Ca3Al2P4 (space group C2/c) by HSE06 -> calculated largest gap near EF 1.939 eV, calculated energy gap between occupied and unoccupied states 1.939 eV
MgGa2SnO6 (space group R3), neutral point defect Sn_Mg, simulation box of 40 atoms by HSE06 -> calculated largest gap near EF 3.095 eV, calculated energy gap between occupied and unoccupied states 1.153 eV
Sr2ZnS3 (space group Pnma), point defect P_S (site 2 of 3), 1-in-24 replacement by r2SCAN+D3(BJ) -> calculated largest gap near EF 1.495 eV, calculated energy gap between occupied and unoccupied states 0.616 eV
MgMoF5 (space group C2/c) by DD-r2SCANH (remark: not the ground state) -> calculated largest gap near EF 6.656 eV, calculated energy gap between occupied and unoccupied states 6.656 eV, largest atomic spin magnetic moment 2.010 Bohr magnetons
CdHg4Te5 (space group I-4) by HSE12 -> calculated largest gap near EF 0.477 eV, calculated energy gap between occupied and unoccupied states 0.477 eV; vs experimental value: CdHg4Te5 (alloy, F-43m): band gap = 0.15 eV (295 K, standard empirical value)
Cd2HgSe2Te (space group P3m1), point defect S_Te, 1-in-4 replacement by HISS -> calculated largest gap near EF 0.879 eV, calculated energy gap between occupied and unoccupied states 0.879 eV
In3Al4P6As (space group Cm) by HSE06 -> calculated largest gap near EF 2.161 eV, calculated energy gap between occupied and unoccupied states 2.161 eV
Mg3N2 (space group Ia-3), W substituting for Mg, 1 in 24 by RS-DDH -> calculated largest gap near EF 1.580 eV, calculated energy gap between occupied and unoccupied states 0.891 eV, total magnetic moment per cell 2 Bohr magnetons, largest atomic spin magnetic moment 1.282 Bohr magnetons; vs experimental value: undoped Mg3N2 (anti-bixbyite, Ia-3): band gap = 2.8 eV
Al8PAs5Sb2 (space group Pm) by HSE06 -> calculated largest gap near EF 1.499 eV, calculated energy gap between occupied and unoccupied states 1.499 eV
thortveitite-type Ca2As2O7, point defect Sn_As, 1-in-6 replacement by HSE06 -> calculated largest gap near EF 2.913 eV, calculated energy gap between occupied and unoccupied states 2.234 eV, total magnetic moment per cell 1 Bohr magnetons, largest atomic spin magnetic moment 0.825 Bohr magnetons
MgTa2O6 (space group P4_2/mnm), point defect Pb_Mg, 1-in-4 replacement by HSE06 -> calculated largest gap near EF 2.273 eV, calculated energy gap between occupied and unoccupied states 2.273 eV; vs experimental value: undoped MgTa2O6 (P42/mnm): band gap = 4.28 eV (absorption edge in optical transmission)
H4CrO2Cl2 (space group C2/m), point defect S_O, 1-in-6 replacement by HSE06 (remark: not the ground state) -> calculated largest gap near EF 3.457 eV, calculated energy gap between occupied and unoccupied states 3.457 eV, total magnetic moment per cell 12 Bohr magnetons, largest atomic spin magnetic moment 3.300 Bohr magnetons
Ag3PO4 (space group R3c) by HSE06 -> calculated largest gap near EF 2.313 eV, calculated energy gap between occupied and unoccupied states 2.313 eV
AlB2P3 (space group Pmm2), Ga substituting for Al, 1 in 8 by HSE06 (remark: doubtful: the cell isn't fully relaxed) -> calculated largest gap near EF 1.108 eV, calculated energy gap between occupied and unoccupied states 1.108 eV
In7FeSe8 (space group P3m1), close pair by HSE06+D3(BJ) -> calculated largest gap near EF 0.456 eV, total magnetic moment per cell 8 Bohr magnetons, largest atomic spin magnetic moment 3.559 Bohr magnetons
NaInSe2 (space group R-3m), point defect Si_In, 1-in-7 replacement by LAK -> calculated largest gap near EF 1.404 eV, calculated energy gap between occupied and unoccupied states 0.000 eV